First-principles data

crystal & space group & case & functional & remark & result & measured \\
\hline
D019 Ti$_3$In & P6$_3$/mmc & - & r²SCAN & - & elongation of the equilibrium shape 1.06; flatness of the equilibrium shape 1; share of the equilibrium shape on its main form of face 47 %; mean surface energy of the equilibrium shape 1.86 J/m²; formation energy of a 5 nm particle 0.086 eV per atom; sphericity of the equilibrium shape 0.95 & - \\
Sr$_7$Hf(BO$_3$)$_6$ & R$\bar{3}$ & - & HSE & - & calculated least direct gap 6.03 eV; calculated band gap with spin-orbit coupling 5.99 eV; density 4.39 g/cm³; energy above competing phases -4 meV/atom & - \\
ZrMo31S64 & P-6m2 & - & r2SCAN+rVV10 & - & density 4.89 g/cm³; energy above competing phases 17 meV/atom; cohesive energy 5.05 eV/atom & - \\
Sr3MgSe4 & P4/mmm & - & r2SCAN+rVV10 & - & magnetic moment 0.0 μB/atom & - \\
Sr$_8$Hf$_7$VN$_{16}$ (0 1 0) & C2/m & - & r²SCAN & - & surface energy 1.1 J/m2 & - \\
ZrGa & Fm$\bar{3}$m & - & r²SCAN & - & volume 21 Å³/atom & ZrGa (I41/amd): volume = 19.20 Å³/atom (diffraction) \\
NbGaGe & Cmcm & - & r2SCAN+rVV10 & - & volume 16 Å³/atom & - \\
Zr$_5$ZnSb$_3$ (0001) & P6$_3$/mcm & - & r²SCAN & - & work function 3.3 eV & - \\
Hf2SnC MAX phase & P63/mmc & - & r²SCAN & - & formation energy -0.8 eV/atom & - \\
Ti$_5$NbO$_{12}$ & C2/m & - & r2SCAN, at 300 K with vibrations & - & volume at 300 K with vibrations by r2SCAN 10.80 Å³ per atom & - \\
SrAg$_2$GeS$_4$ (0 1 0) & I222 & - & r2SCAN+rVV10 & - & ionization potential 5.5 eV & - \\
HfTa$_2$N (1 1 0) & P4/nmm & - & r²SCAN & - & surface energy 2.2 J/m2 & - \\
Cu2MgSiS4 & Pmn21 & - & HSE & - & calculated least direct gap 3.06 eV; density 3.37 g/cm³; energy above competing phases -26 meV/atom & band gap = 3.2 eV (powder, UV/Vis/NIR diffuse reflectance), density = 3.392 g/cm³ (orthorhombic, from X-ray cell) \\
ordered Mg$_{0.4}$Cd$_{0.6}$Te$_{0.2}$S$_{0.8}$ & I$\bar{4}$m2 & - & r²SCAN & - & bulk modulus 55 GPa & - \\
Hf$_2$CH$_2$ & P$\bar{3}$m1 & - & r²SCAN & - & volume 10 Å³/atom & - \\
Hf2MoAl3 & R-3m & - & r²SCAN & - & density 8.50 g/cm³; energy above competing phases -7 meV/atom; cohesive energy 5.34 eV/atom; states at Fermi level 0.61 per eV per atom & - \\
cubic pyrochlore Bi$_2$Ti$_2$O$_7$ (2 1 1) & - & - & r²SCAN & perhaps lowered by a distortion & surface energy 0.8 J/m2 & - \\
CaNiIn$_4$ (1 1 2) & Cmcm & - & RPBE & - & adsorption energy of N by RPBE 0.50 eV & - \\
MAX-phase Mo$_2$GaC & - & oxygen interstitial & r²SCAN & - & binding energy of one added O atom 2.12 eV; volume that one added O atom takes up 4.9 Å³; change of the cell's net moment with one O atom added 0.00 μB & - \\
FeZn2 & Cmcm & - & r²SCAN & - & largest atomic moment 2.73 μB; magnetisation 0.76 T; size of the spin polarisation at Fermi level 10 %; lead of parallel spins over the best other order 13 meV per magnetic atom & - \\
TbPt4Ag & F-43m & - & RPBE & - & adsorption energy of H by RPBE -0.47 eV; adsorption energy of S by RPBE -1.474 eV; adsorption energy of H less that of S by RPBE 1.00 eV & - \\
BaHgSe2 & Pmc21 & - & r²SCAN & - & shear modulus 16 GPa; Young's modulus 42 GPa & - \\
BaSb$_2$F$_{12}$ & P$\bar{1}$ & - & HSE & - & calculated band gap 7.4 eV & - \\
Al$_6$Pt$_4$Sm & P$\bar{6}$m2 & - & MS2 & - & density 9.96 g/cm³; states at Fermi level 0.38 per eV per atom & - \\
LaTi$_7$Ta$_8$C$_{16}$ & P$\bar{1}$ & - & r²SCAN & - & formation energy -0.7 eV/atom & - \\
Ta$_3$Mo$_2$ (01$\bar{1}$5) & R$\bar{3}$m & - & r²SCAN & - & work function 4.7 eV & - \\
Li$_4$Ba$_3$Bi$_4$ & Immm & - & r2SCAN+rVV10 & - & formation energy -1.0 eV/atom & - \\
Y$_{16}$CoSe$_{15}$S$_{16}$ & P1 & - & r²SCAN & - & density 4.58 g/cm³; energy above competing phases 26 meV/atom; cohesive energy 5.19 eV/atom; states at Fermi level 0.01 per eV per atom & - \\
monoclinic AlNbO$_4$ & C2/m & - & HSE & - & calculated least direct gap 5.35 eV; calculated band gap with spin-orbit coupling 5.11 eV & - \\
monoclinic Li$_2$Al$_2$Se$_3$S & #5 & - & r²SCAN & - & density 3.14 g/cm³; cohesive energy 3.92 eV/atom & - \\
Pd$_2$ZnSi & P2$_1$ & - & r²SCAN & - & magnetic moment 0.0 μB/atom & - \\
Sr$_4$Sb$_2$Te (1 0 0) & I$\bar{4}$2d & - & r²SCAN & - & surface energy 0.6 J/m2 & - \\